Simulation summary

compound & space group & theory & remark & result & experimental value \\
\hline
hexagonal RaPtO$_{3}$ & P6$_{3}$mc, No. 186 & DFT-r2SCAN & - & energy to give off O2 2.67 eV per molecule; mass that the first step gives off as O2 2.6 % & - \\
RhAl2 & Fm-3m & DFT-PBE & - & net magnetic moment 0.00 μB/atom & - \\
C14 ScOs$_{2}$ & - & DFT-r2SCAN & - & formation energy -0.42 eV/atom & - \\
tetragonal TiW$_{2}$O$_{6}$ & P4$_{2}$/mnm, No. 136 & DFT-HSE06 & - & calculated band gap 0.00 eV & - \\
CsKO2 & P-62m & DFT-r2SCAN & - & formation energy -1.13 eV/atom & - \\
rhombohedral KNbO$_{3}$ & - & r2SCAN+rVV10 & - & volume 12.9 Å³/atom & KNbO3 (P4mm): volume = 12.98 Å³/atom (diffraction) \\
triclinic Be$_{6}$B$_{2}$O$_{9}$ & P1, No. 1 & a learned potential, harmonic, on a structure that the potential relaxed and DFT didn't & - & lowest optical phonon at Γ (negative if imaginary) by a learned potential 109 cm⁻¹; highest phonon at Γ without the LO shift by a learned potential 1253 cm⁻¹; lowest phonon among the waves that double the cell (negative if imaginary) by a learned potential 52 cm⁻¹; most imaginary phonon (negative, or 0 if there is none) by a learned potential 0 cm⁻¹; top of the phonon spectrum by a learned potential 1302 cm⁻¹; mean phonon frequency by a learned potential 672 cm⁻¹ & - \\
hexagonal GdZnSi & P-6m2, No. 187 & DFT-r2SCAN & - & volume 20.0 Å³/atom & - \\
calcite LuBO$_{3}$ & - & r2SCAN+U & - & calculated band gap 5.75 eV & - \\
HfIr2 & Pnma & DFT-r2SCAN & - & volume 16.0 Å³/atom & - \\
trigonal EuH$_{2}$B$_{2}$O$_{3}$ & P31m, No. 157 & DFT-r2SCAN & - & largest atomic moment 6.78 μB; magnetisation 1.14 T; lead of parallel spins over the best other order 2 meV per magnetic atom & - \\
monoclinic BaEuSi$_{2}$O$_{6}$ & P2$_{1}$, No. 4 & DFT-r2SCAN & the magnetic order is undecided & net magnetic moment 0.70 μB/atom & - \\